Experimentally, unstrained Ag2SiO3 (P212121) has a volume of 13.35 Å³/atom (diffraction). With r2SCAN, we obtain for silver metasilicate (space group P212121) (+1.6% strain applied along the [010] axis) an average volume per atom of 13 Å³ per atom.
Calculations on CdMnTe2 (space group Cm) (+2% equibiaxial strain in (001)) with r2SCAN yield an average volume per atom of 34 Å³ per atom.
With PET-OMat-S (machine-learned potential), we obtain for AuPd5 (space group C2/m) (pressure: 16 GPa) an average volume per atom of 15 Å³ per atom.
Experiment gives Nb (Im-3m) a volume of 18.56 Å³/atom (diffraction). With GFN1-xTB (tight binding), we obtain for columbium (space group Cccm) (remark: doubtful: it relaxed to a cell whose proportions differ from the given one's by over 8%) an average volume per atom of 20 Å³ per atom.
Calculations on L11 PtCu (-1.5% strain applied along the [11-20] axis) with EAM (force field) yield an average volume per atom of 13 Å³ per atom.
With LDA, we obtain for Cu4Cd3PbBi4 (space group P-43m) an average volume per atom of 22 Å³ per atom.
Calculations on Lu3C2 (space group P-3m1) with r2SCAN yield an average volume per atom of 19 Å³ per atom.
With r2SCAN, we obtain for Rb2Pb2PAs (space group P3m1) an average volume per atom of 34 Å³ per atom.
With BEEF-vdW, we obtain for NiWSb2 (space group P63/mmc) an average volume per atom of 19 Å³ per atom.
As measured, AgCuS (Cmcm) has a volume of 18.00 Å³/atom (diffraction). Calculations on AgCuS (space group Cmcm) with r2SCAN yield an average volume per atom of 18 Å³ per atom.
With r2SCAN, we obtain for Pt2Al (space group Pnma) (+1.2% equibiaxial strain in (010)) an average volume per atom of 15 Å³ per atom.
With SevenNet-l3i5 (machine-learned potential), we obtain for Al6N3P2As (space group Pmm2) (pressure: 8 GPa) an average volume per atom of 12 Å³ per atom.
With HSE06, we obtain for Cs3Rb2AuBiSb (space group R3m) an average volume per atom of 45 Å³ per atom.
Calculations on HfTa2Pt2S10 (space group C2/m) with rev-vdW-DF2 yield an average volume per atom of 20 Å³ per atom.
With PET-OMat-S (machine-learned potential), we obtain for CaPb2Te3 (space group Immm) (-0.5% strain applied along the [010] axis) an average volume per atom of 35 Å³ per atom.
In the lab, C6H18SSi2 (C2/c) at ambient pressure shows a volume of 10.43 Å³/atom (100 K, diffraction). With r2SCAN+rVV10, we obtain for C6H18SSi2 (space group C2/c) (at 2 GPa) an average volume per atom of 8 Å³ per atom.
When unstrained SiC (F-43m) is measured, the volume is 10.35 Å³/atom (diffraction). Calculations on 3C-SiC (space group F-43m) (+1% biaxial strain in the (111) plane) with AM05 yield an average volume per atom of 11 Å³ per atom.
With r2SCAN, we obtain for Mg3Cu3Sb4 (space group P-43m) an average volume per atom of 24 Å³ per atom.
Calculations on CeAs5 (space group P21/m) (pressure: 4.5 GPa) with PET-OMat-S (machine-learned potential) yield an average volume per atom of 21 Å³ per atom.
Experimentally, Bi4Te3 (R-3m) has a volume of 34.22 Å³/atom (diffraction). With MACE-MPA-0 (machine-learned potential), we obtain for pilsenite (Bi4Te3) an average volume per atom of 36 Å³ per atom.
With WC, we obtain for CaLaPt2Ni6B2 (space group P6/mmm) (+2% equibiaxial strain in (0001)) an average volume per atom of 14 Å³ per atom.
In the lab, Zr2Ag (I4/mmm) shows a volume of 21.08 Å³/atom (diffraction). Calculations on Zr2Ag (space group I4/mmm) with EAM (force field) (remark: doubtful: it relaxed to a cell whose proportions differ from the given one's by over 8%) yield an average volume per atom of 21 Å³ per atom.
With PBEsol, we obtain for Ga3Al2P4Sb (space group Imm2) (+3% equibiaxial strain in (001)) an average volume per atom of 22 Å³ per atom.
With HSE06, we obtain for PtZr3S6Se2 (space group R-3m) an average volume per atom of 23 Å³ per atom.
With PBEsol, we obtain for Ba2SrPbTe4 (space group P2/m) an average volume per atom of 38 Å³ per atom.
Calculations on NbIrCuAl5 (space group P3m1) with TM yield an average volume per atom of 15 Å³ per atom.
With GFN1-xTB (tight binding), we obtain for Si5Ge6C (space group P3m1) (+0.75% strain applied along the [0001] axis) an average volume per atom of 22 Å³ per atom.
Calculations on HfZrPt2AlBi (space group I-4) (+2% uniaxial strain along [001]) with PBEsol yield an average volume per atom of 21 Å³ per atom.
Calculations on KTlC2O6 (space group R-3) with r2SCAN yield an average volume per atom of 14 Å³ per atom.
With PBEsol, we obtain for Nb4Ni3PtSi8 (space group I-42m) an average volume per atom of 14 Å³ per atom.
With PBEsol, we obtain for Ti2SnSi3C6 (space group P1) an average volume per atom of 12 Å³ per atom.
With r2SCAN+rVV10, we obtain for C16H11BrO (space group P1) an average volume per atom of 10 Å³ per atom.